Simulation summary

Mo3SSe5 (Cm) (biaxial ε∥ = +1.5%, (001) plane) was studied in GFN1-xTB (tight binding) (remark: doubtful), where its conduction-band effective mass equals 0.83 m_0. Experiment gives unstrained Bi2Te3 (tetradymite, R-3m) an electron mass of 0.58 m_e (density-of-states). rhombohedral dibismuth tritelluride (uniaxial [0001] strain of +2.4%) was studied in LDA (remark: doubtful: the gap is so narrow that the bands may be inverted), where its conduction-band effective mass equals 0.08 m_0. Sc5P4S (I4/mmm) was studied in PBEsol (remark: without LO-TO splitting), where its ω_max(Γ) equals 339 cm⁻¹. Within PBEsol, W3GaC2 (P63/mmc) is found to have an average DOS within approximately ±0.4 eV of the Fermi level of 0.576 states/eV per atom, a Voigt–Reuss–Hill shear modulus of 113.0 GPa, an E_VRH of 296.1 GPa, a C11 of 406.5 GPa, a C12 of 193.7 GPa and a C13 of 191.5 GPa. Within PBEsol, SrAuP (I-4m2) is found to have a lowest zone-center optical phonon frequency (negative if imaginary) of 58.17 cm⁻¹. Within r²SCAN, Mg3Y2Co2 (C2/m) (biaxial ε∥ = +3%, (010) plane) is found to have an average DOS within approximately ±0.2 eV of the Fermi level of 0.715 states/eV per atom, an E_strain of 6.319 meV/atom and an avg. in-plane stress (+ = tension) of 1.538 GPa. Experimentally, USi2 (I41/amd) has a formation enthalpy of -131 kJ/mol, or -0.451 eV/atom (direct-reaction calorimetry). USi2 (uranium disilicide) (Cmmm) was studied in PET-OMat-S (machine-learned potential), where its ΔHf equals -0.26 eV/atom. Cu3S2Se (R3m) was studied in r2SCAN+SOC, where its ΔHf equals -0.25 eV/atom. Within LDA, Au5Ge (R32) is found to have an average DOS within approximately ±0.2 eV of the Fermi level of 0.288 states/eV per atom. Within GAM, VHfTaS6 (R-3) (R-3 order with 100% unlike pairs) is found to have a magnetic moment of 0.22 μB per atom. Within HSE06+D3, CClSb (I4mm) is found to have a computed band-gap energy of 3.10 eV. SrPdSi2 (Cmcm) was studied in SevenNet-0 (machine-learned potential), where its bulk modulus K equals 73 GPa. Within r2SCAN+D3(BJ), GaAl2B2P5 (R3m) is found to have a conduction-band effective mass of 0.39 m_0. Experimentally, La3Ga5SnO14 (P321) has a band gap of 4.6 eV (langasite family). langasite-type La3Ga5SnO14 was studied in r2SCANh, where its computed band-gap energy equals 4.97 eV. Within r²SCAN, KScBi2O6 (R3) (R3 site ordering, fraction of unlike pairs = 38%) is found to have a relative energy vs. the R3 ordering with 100% heteroatomic pairs of -11.60 meV/atom. Within PBEsol, B20 RuGe (P213) (uniaxial [001] strain of +1.5%) is found to have an E_strain of 1.383 meV/atom and a uniaxial normal stress (compression negative) of 2.190 GPa. Within HSE06+D3(BJ), BiZnPTe (R-3m) is found to have a computed direct gap Eg,dir of 0.987 eV. Within BEEF-vdW, IrIn2BiO8 (Cmmm) (remark: doubtful: it includes the strain energy of another functional's geometry) is found to have a ΔHf of -1.12 eV/atom. Within vdW-DF-cx, Tl2PdF3Br (Amm2) (+4.5% shear strain between [001] and [100]) is found to have an E_strain of 1.273 meV/atom and a shearing stress of 0.422 GPa. Within SOGGA, Ti2WGe2 (P4/mbm) is found to have a computed band-gap energy of 0.00 eV. Within PBEsol, MoAg (Pm-3m) is found to have a ΔHf of 0.92 eV/atom. Within r²SCAN, IrSn (P21/c) is found to have a ΔHf of -0.06 eV/atom. Ge2Sb4SeTe7 (Pm) (under +3.38% shear between [010] and [001]) was studied in r2SCAN+rVV10, where its E_strain equals 1.839 meV/atom and its shearing stress equals 0.552 GPa. Within SOGGA11, InAl4P4N (Imm2) is found to have a ΔHf of -0.58 eV/atom. Within PBEsol, NaGaS2 (I-42d) (on the lattice of AgGaS2) is found to have an average nearest-neighbour interatomic distance of 2.319 Å and an average Na-site bond length (4 nearest neighbors) of 2.564 Å. ZnAl2GeO6 (P-3m1) (keeping the ZnGa2GeO6 lattice) was studied in rev-vdW-DF2, where its Voigt–Reuss–Hill shear modulus equals 41.27 GPa, its E_VRH equals 100.2 GPa, its C11 equals 244.3 GPa, its C12 equals 90.49 GPa, its C13 equals 20.82 GPa and its C33 equals 30.21 GPa. PbZn4S2Te3 (Cm) was studied in HSE06, where its computed band-gap energy equals 2.12 eV. Nb8Mo6FeNi (Fmmm) (at 12 GPa) was studied in PBEsol, where its average DOS within approximately ±0.4 eV of the Fermi level equals 0.747 states/eV per atom. When unstrained Np (Pnma) is measured, the volume is 19.22 Å³/atom (diffraction). Within HSE06, Np (P4/nmm) (+2% biaxial strain in the (001) plane) is found to have an atomic volume of 18.2 A^3/atom. LuScB2O6 (R-3) was studied in HSE06, where its atomic volume equals 10.7 A^3/atom. Zr3Ge4 (Cmcm) (+1% biaxial strain in the (100) plane) was studied in PET-MAD-S 1.6 (machine-learned potential), where its atomic volume equals 19.0 A^3/atom. Ga6AlBN4As4 (P1) (biaxial ε∥ = -1.5%, (001) plane) was studied in PBEsol, where its E_strain equals 4.768 meV/atom and its avg. in-plane stress (+ = tension) equals -3.288 GPa.